Simulation summary

magnesium metagermanate (space group P2₁/m), biaxial ε∥ = +1.2%, (001) plane; HSE06+D3 (remark: without LO-TO splitting); ω_max(Γ): 872 1/cm [lab value: unstrained MgGeO3 (R-3): highest zone-centre phonon 722 cm⁻¹ (powder, Raman and infrared spectroscopy)]
TaTiVN₃ (space group P6̄); SevenNet-0 (machine-learned potential); G_VRH: 67.90 GPa; Hill Young's modulus EH: 187.6 GPa; elastic stiffness constant C11: 334.5 GPa; elastic stiffness constant C12: 223.1 GPa; elastic stiffness constant C13: 191.1 GPa; elastic stiffness constant C33: 510.0 GPa
famatinite-type In3GaAs4 (space group I-42m); DFT-PBEsol; K0: 59 GPa
InGa5BN7 (space group R3m); DFT-HSE06; formation energy: -0.3 eV/atom
W₃MoGeSi₇ (space group P4mm); vdW-DF3-opt2; DOS within ~0.4 eV of EF: 0.135 states/eV per atom
CsSeO4 (space group P-1); DFT-PBEsol; formation energy: -1.0 eV/atom
Ga6AlAsSb6 (space group Imm2); DFT-r2SCAN; volume per atom: 28 Å^3/atom
FrRuCl₂F₄ (space group P1̄); PBEsol+SOC (remark: not the ground state); magnetic moment per atom: 0.4 μB per atom
hafnium silicate (space group I4̄m2); DD-r²SCANH; computed band-gap energy: 9.0 eV [lab value: HfSiO4 (amorphous): band gap 6.0 eV]
dititanium carbide (space group Fd3̄m); DFT-HSE06 (remark: doubtful: it includes the strain energy of another functional's geometry); formation energy: -0.8 eV/atom
copper monotelluride (space group R3m); DFT-PBEsol; volume per atom: 21 Å^3/atom [lab value: CuTe (Pmmn): volume 21.37 Å³/atom (diffraction)]
YCu₅ (space group F4̄3m); DFT-r2SCAN; volumetric mass density: 7.952 g cm⁻³; mean nearest-neighbour distance: 2.590 Å; cell parameter a: 6.977 Å; ⟨d⟩ from the Y site to its 16 NNs: 2.927 Å